First-principles data

Nb3TaN4 (space group P-6m2) by PBEsol → incompressibility 347 GPa
RhNiAg2 (space group P4/mmm) by MACE-MPA-0 (machine-learned potential) → incompressibility 122 GPa
GaAlSb2 (space group R-3m) by PET-OMAD-S (machine-learned potential) → incompressibility 60 GPa
L12 TaRh3 by PET-OMAD-S (machine-learned potential) → incompressibility 268 GPa
cubic SrF2 (space group Fm-3m) by PBEsol → incompressibility 74 GPa [experiment: bulk modulus 71.3 GPa]
Hg4TeS3 (space group P-43m) by Stillinger-Weber (force field) → incompressibility 60 GPa
cubic indium(III) phosphide (space group F-43m), at 4 GPa by LDA → incompressibility 89 GPa [experiment: InP (F-43m) at ambient pressure: bulk modulus 72.5 GPa]
GaAl2P2As (space group I-4m2) by SCAN → incompressibility 87 GPa
Ti2CuIn (space group I4/mmm) by PBEsol → incompressibility 123 GPa
NaLi3Br4 (space group Pm-3m) by PBEsol → incompressibility 27 GPa
h-scandium mononitride by PBEsol → incompressibility 172 GPa [experiment: ScN (Fm-3m): bulk modulus 221 GPa (powder, synchrotron XRD in a diamond anvil cell to 53.9 GPa)]
wurtzite magnesium sulphide by PBEsol → incompressibility 58 GPa [experiment: MgS (Fm-3m): bulk modulus 78.9 GPa]
antiperovskite La3AlN (space group Pm-3m), on the lattice of La3InN by r2SCAN → incompressibility 63 GPa
Heusler HfPd2Al (space group Fm-3m) by PET-OMAD-S (machine-learned potential) → incompressibility 158 GPa
Al2AsP (space group P-4m2) by LDA → incompressibility 83 GPa
Si3NbN4 (space group Pm-3m) by PET-OMat-S (machine-learned potential) → incompressibility 171 GPa
B2NP (space group P-4m2) by LDA → incompressibility 242 GPa
RbAuTe (space group P63/mmc) by PBEsol → incompressibility 32 GPa
YScInN3 (space group I4mm) by PBEsol → incompressibility 178 GPa
PtAg (space group P4/mmm) by PET-MAD-S 1.6 (machine-learned potential) → incompressibility 151 GPa
TiSiC2 (space group R3m) by PBEsol → incompressibility 191 GPa
niobium mononitride (NbN) (space group P63mc) by PBEsol → incompressibility 243 GPa [experiment: NbN (hexagonal epsilon-NbN, P63/mmc): bulk modulus 373.3 GPa (ceramic, 300 K, ultrasonic interferometry)]
In2GaN3 (space group Immm) by PBEsol → incompressibility 189 GPa
In2AlN3 (space group P3m1) by PBEsol → incompressibility 152 GPa
Pb (space group Fm-3m) by PBEsol → incompressibility 47 GPa [experiment: bulk modulus 43 GPa (fcc)]
rocksalt zinc(II) oxide by PBEsol → incompressibility 188 GPa [experiment: bulk modulus 202.5 GPa (powder, 300 K, high-pressure X-ray diffraction)]
LaMgBN (space group P4/nmm) by r2SCAN → incompressibility 96 GPa
LaLuV2O8 (space group I-4m2) by PET-OMAD-S (machine-learned potential) → incompressibility 98 GPa
cubic gallium(III) arsenide, +4.5% biaxial strain in the (001) plane by PBEsol → incompressibility 56 GPa [experiment: unstrained GaAs (F-43m): bulk modulus 75.5 GPa]
Nb2VB6 (space group R-3m) by PBEsol → incompressibility 299 GPa
germanium(IV) sulfide-II by PBEsol → incompressibility 22 GPa [experiment: GeS2 (amorphous): bulk modulus 13.5 GPa]
GaBP2 (space group P3m1) by PET-OMat-S (machine-learned potential) → incompressibility 102 GPa